Simulation summary

When Ag4CTe6O in P-62m, hexagonal is calculated with SevenNet-0 (machine-learned potential), the lowest zone-center optical phonon frequency (negative if imaginary) is -266.0 1/cm.

In experiments on TiSi2 (Fddd) at ambient pressure, the volume is 14.14 Å³/atom (diffraction). When C54 TiSi2 in Fddd, orthorhombic (under an applied pressure of 12 GPa) is calculated with LDA, the average volume per atom is 13 Å³/atom.